r2SCAN meta-GGA gives Ni7Al3 [C2/m] a volume of 11.1 Å3/atom. When Zr5Pb3 (P63/mcm) is measured, the volume is 23.04 Å³/atom (diffraction). r2SCAN meta-GGA predicts that Zr5Pb3 [P63/mcm] has a volume of 23.6 Å3/atom.